DFT-PBEsol gives Sc5Sb4O [Immm] (remark: doubtful: it relaxed to a cell whose proportions differ from the given one's by over 8%) a volume of 21.5 Å³/atom. r²SCAN+SOC gives TiAuAl [P63/mmc] (+0.75% biaxial strain in the (10-10) plane) a volume of 16.3 Å³/atom. EAM (force field) gives Ti₃FeCu [Fmmm, no. 69] a volume of 15.9 Å³/atom. DFT-PBEsol gives Sc₆GeTe₄S [C2/m, no. 12] a volume of 22.5 Å³/atom. DFT-r2SCAN predicts that zinc blende MgTe (-3% [111] uniaxial strain) has a volume of 33.3 Å³/atom. In the lab, unstrained MgTe (P63mc) shows a volume of 32.42 Å³/atom (diffraction). DFT-r2SCAN predicts that BaSrNiSbO₆ [F4̄3m, no. 216] has a volume of 12.5 Å³/atom. SevenNet-l3i5 (machine-learned potential) predicts that Ni₇Ge [P6̄m2, no. 187] has a volume of 11.1 Å³/atom. rVV10 predicts that n-decane (C₁₀H₂₂) (0.5 GPa) has a volume of 7.0 Å³/atom. In experiments on C10H22 (P-1) at ambient pressure, the volume is 7.93 Å³/atom (150 K, diffraction).